1. ordered PbZr₀.₅Ti₀.₅O₃ (space group Pmm2, orthorhombic): MACE-MPA-0+D3(BJ) (machine-learned potential) heat of formation -2.57 eV per atom
2. V₅CrRu₁₀B₄ (space group P4/m, tetragonal): PBE unit-cell edge length a 9.174 angstrom, lattice constant c 2.901 angstrom
3. TiBiFe₂O₆ (space group R3, rhombohedral), +2% biaxial strain in the (0001) plane: CHGNet 0.3.0 (machine-learned potential) mean atomic volume 12.3 Å^3/atom
4. trirutile CoTa₂O₆, -0.75% uniaxial strain along [100]: MACE-MPA-0 (machine-learned potential) total energy per atom referenced to zero strain 0.260 meV/atom, uniaxial stress (+ tensile, − compressive) -0.935 GPa
5. cubic BaZrO₃ (space group Pm3̄m, cubic): r²SCAN calculated lowest direct band-gap energy E_dir 3.948 eV; vs measured: smallest direct gap 4.86 eV (cubic perovskite, UV-visible transmittance)
6. Gd₂Ru₁₂As₇ (space group P3̄, trigonal): PBE+U unit-cell edge length a 9.844 angstrom, lattice constant c 3.987 angstrom
7. ε-GaSe: r2SCAN+rVV10 calculated VBM–CBM gap 1.20 eV; vs measured: band gap 1.95 eV (epsilon (2H) layered polytype, optical absorption)
8. rock-salt VC (space group Fm3̄m, cubic), at 20 GPa: LDA near-Fermi-level density of states (DOS, window half-width ≈ 0.2 eV) 0.493 states/eV per atom, average electron speed at the Fermi level 5.158 10⁵ m/s
9. MgCoO₂ (space group Cm, monoclinic): rigid-ion Morse (force field) mean atomic volume 12.0 Å^3/atom
10. Nb₂W₂Mo₃ (space group R3m, rhombohedral): PET-OMat-S (machine-learned potential) lowest ω_opt(Γ) (< 0 if imaginary) 28.78 cm-1
11. tetragonal LiInO₂, +2.4% biaxial strain in the (001) plane: PBEsol static dielectric constant ε0 25.6
12. ScGa2AlO6 (space group Cm): LDA (remark: doubtful: it includes the strain energy of another functional's geometry) heat of formation -2.81 eV per atom
13. Cu₂TlSe₂O₁₀ (space group C2/m, monoclinic): PBE+U maximum atom-resolved spin moment 0.368 Bohr magnetons
14. MnFe₃ (space group R3̄m, rhombohedral), +1% biaxial strain in the (11-20) plane: PBEsol magnetic moment per atom 1.79 Bohr magnetons per atom
15. AuGa₃ (space group I4/mmm, tetragonal): optB86b-vdW near-Fermi-level density of states (DOS, window half-width ≈ 0.2 eV) 0.387 states/eV per atom, average electron speed at the Fermi level 12.51 10⁵ m/s
16. Cs₄PbNi₃F₁₂ (space group R3̄m, rhombohedral): r²SCAN magnetic moment per atom 0.30 Bohr magnetons per atom
17. rock-salt LaS (space group Fm3̄m, cubic), at 3 GPa: PBE mean atomic volume 24.6 Å^3/atom; vs measured: LaS (Fm-3m) at ambient pressure: volume 24.24 Å³/atom (diffraction)
18. Ga5Sb3Bi2 (space group R3m): PET-OMat-S (machine-learned potential) lowest ω_opt(Γ) (< 0 if imaginary) 25.22 cm-1
19. MnCoNi₂ (space group Pmmm, orthorhombic), -2.4% biaxial strain in the (001) plane: PW91 (remark: not the ground state) magnetic moment per atom 1.29 Bohr magnetons per atom
20. YScLa₂O₆ (space group P3̄m1, trigonal): HSE06 calculated lowest direct band-gap energy E_dir 3.549 eV
21. defect chalcopyrite CdGa2Se4 (space group I-4), +0.75% biaxial strain in the (110) plane: r²SCAN lattice constant c 10.89 angstrom, ρ 5.109 g/cm3, avg. NN distance rNN 2.459 angstrom, d_min(Cd–first shell) 2.661 angstrom, d_max from Cd to its first coordination shell 2.668 angstrom, strain component in the direction normal to (110) -0.505 %; vs measured: unstrained CdGa2Se4 (defect chalcopyrite, I-4): a = 5.73, c = 10.7 Å (298 K), density 5.32 g/cm³
22. LiBO₂ (space group P3m1, trigonal): LDA calculated lowest direct band-gap energy E_dir 4.324 eV; vs measured: LiBO2 (P21/c): optical gap 7.56 eV (vacuum-UV transmission cutoff)
23. ZrGeO4 (space group P2/c): MACE-MPA-0 (machine-learned potential) mean atomic volume 12.8 Å^3/atom; vs measured: ZrGeO4 (I41/a): volume 10.41 Å³/atom (diffraction)
24. CoPtCu6 (space group P-6m2): PET-OMat-S (machine-learned potential) GH 49.30 GPa, VRH Young's modulus 133.5 GPa, elastic modulus C11 227.1 GPa, elastic modulus C12 133.2 GPa, elastic modulus C13 100.0 GPa, elastic modulus C33 254.4 GPa
25. Zn₄ZrP₂Bi₂ (space group P4/mmm, tetragonal): MACE-MPA-0 (machine-learned potential) GH 21.03 GPa, VRH Young's modulus 56.45 GPa, elastic modulus C11 85.96 GPa, elastic modulus C12 51.71 GPa, elastic modulus C13 42.54 GPa, elastic modulus C33 91.45 GPa
26. Si₂CGe (space group P3m1, trigonal): PBEsol near-Fermi-level density of states (DOS, window half-width ≈ 0.2 eV) 0.212 states/eV per atom
27. CoPbH₃ (space group Cmcm, orthorhombic): rVV10 (remark: doubtful) d_min(H–first shell) 0.898 angstrom
28. GeSi₂O₆ (space group C2, monoclinic), +1.5% uniaxial strain along [010], other dimensions held: rigid-ion Morse (force field) total energy per atom referenced to zero strain 0.683 meV/atom, uniaxial stress (+ tensile, − compressive) 1.063 GPa
29. Ba₂Sn₂O₅Te (space group I422, tetragonal), at 2 GPa: PBEsol near-Fermi-level density of states (DOS, window half-width ≈ 0.2 eV) 0.173 states/eV per atom
30. MoC (space group P6₃/mmc, hexagonal): PBEsol ρ 7.615 g/cm3, avg. NN distance rNN 2.057 angstrom, unit-cell edge length a 3.562 angstrom, lattice constant c 4.284 angstrom, mean bond length between the Mo site and its 4 nearest neighbours 2.078 angstrom; vs measured: MoC (phase not stated): density 9.15 g/cm³ (calculated from X-ray cell)
31. PbCd2SeTe2 (space group Cm): SevenNet-0 (machine-learned potential) (remark: doubtful: the cell is unstable against strain in DFT) GH 6.62 GPa, VRH Young's modulus 18.52 GPa, polycrystalline Poisson's ratio ν (Hill average) 0.399, speed of sound (longitudinal, polycrystalline) 2.625 km s⁻¹, polycrystalline transverse sound velocity 1.078 km s⁻¹, elastic Debye temperature θD 108.8 K
32. ordered W₀.₅Mo₀.₅O₃ (space group Cmcm, orthorhombic), Cmcm order with 100% unlike pairs: PET-OMat-S (machine-learned potential) (remark: doubtful: the cells may differ in a second way, such as a distortion that only some of them made, so their differences needn't come from the stated change) relative energy vs. Pmm2 ordering 8.602 meV/atom